First-principles data

Compound & Symmetry & System & expt. & Method & Remark & Result \\
\hline
Mg6Pd2AlGa & Pmm2, orthorhombic & +1% [010] uniaxial strain, lateral dimensions fixed & - & r2SCAN & doubtful & strain energy Es 0.465 meV atom⁻¹ \\
InAg6Al & P4/mmm, tetragonal & - & - & r2SCAN & - & mean density of states in a window of roughly ±0.2 eV centred on EF 0.241 states/eV per atom \\
Ga4NAs3 & Cm & at 2.5 GPa & - & r2SCAN & - & atomic volume 19.0 Å³ per atom \\
Cu3AuSn6 & R-3m, rhombohedral & - & - & HISS & - & atomic volume 21.5 Å³ per atom \\
Pb4N2HBr & R-3m & - & - & HSE06 & - & mean density of states in a window of roughly ±0.2 eV centred on EF 0.098 states/eV per atom \\
CaSb2RuO6 & R3, rhombohedral & -1.5% [0001] uniaxial strain & - & PBEsol & - & mean ε_trans 0.136 % \\
WZnAl2 & Pmm2, orthorhombic & - & - & vdW-DF-cx & - & computed energy band gap 0.00 eV \\
W3NbSe8 & P-6m2 & - & - & rev-vdW-DF2 & - & formation energy -0.62 eV per atom \\
Bi2Ge3O9 & P6_3/m, hexagonal & - & - & M06-SX & - & computed direct band gap 4.883 eV \\
KLaZrSnO6 & I-4, tetragonal & ε_biax = +2% in the (110) plane & - & r2SCAN & - & out-of-plane strain normal to (110) -1.335 % \\
MoPd3 & R-3m & - & - & PBEsol & - & mean density of states in a window of roughly ±0.2 eV centred on EF 1.055 states/eV per atom; average electron speed at the Fermi level 3.744 10⁵ m/s; polycrystalline shear modulus in the Voigt-Reuss-Hill approximation 66.17 GPa; aggregate Young's modulus Y (VRH) 180.7 GPa; C11 326.2 GPa; C12 219.0 GPa \\
CdSn2ZnO4 & Cmmm, orthorhombic & - & - & SevenNet-0 (machine-learned potential) & without LO-TO splitting & highest optical phonon frequency at Γ 500 1/cm \\
IrGa & P6_3/mmc, hexagonal & - & IrGa (Pm-3m): formation enthalpy = -86.6 kJ/mol (298 K, direct synthesis calorimetry) & PET-MAD-S 1.6 (machine-learned potential) & - & formation energy -0.23 eV per atom \\
YLuH2O2S2 & Pm, monoclinic & ε_biax = -1.2% in the (001) plane & - & r2SCAN & - & hole effective mass mh* harmonically averaged over directions 0.950 m0; optical transition energy (median) 7.293 eV; strain energy Es 2.254 meV atom⁻¹; average in-plane stress (tensile positive) -1.741 GPa \\
In2AlGaP2As2 & Ima2, orthorhombic & - & - & r2SCAN & - & relative energy E_rel (reference: P2 ordering) 6.721 meV atom⁻¹ \\
WHfS2Te2 & P-3m1, trigonal & constrained to the WMoS2Te2 lattice & - & BEEF-vdW & - & mean density of states in a window of roughly ±0.4 eV centred on EF 0.500 states/eV per atom \\
TiPtCo2 & P21/m & - & - & EAM (force field) & - & atomic volume 13.4 Å³ per atom \\
CaLi2Ga & Fm-3m & - & - & optB86b-vdW & - & formation energy -0.23 eV per atom \\
Cr3WTi2C6 & C2/m & - & - & r2SCAN & - & formation energy -0.33 eV per atom \\
LiCaLuF6 & P3, trigonal & - & - & TM & - & CBM effective mass 0.56 m0 \\
Y2SeO6 & I-42m, tetragonal & -3% biaxial strain in (110), no Poisson relaxation & - & LDA & doubtful & hole effective mass mh* harmonically averaged over directions 1.737 m0 \\
tantalum phosphide & P-62m, hexagonal & - & - & SCAN & - & atomic volume 17.6 Å³ per atom \\
Y7Ni2TeSe & Imm2, orthorhombic & -1% [001] uniaxial strain & - & PBEsol & - & atomic volume 24.4 Å³ per atom \\
B6O & R-3m & - & - & PBEsol & - & formation energy -0.72 eV per atom \\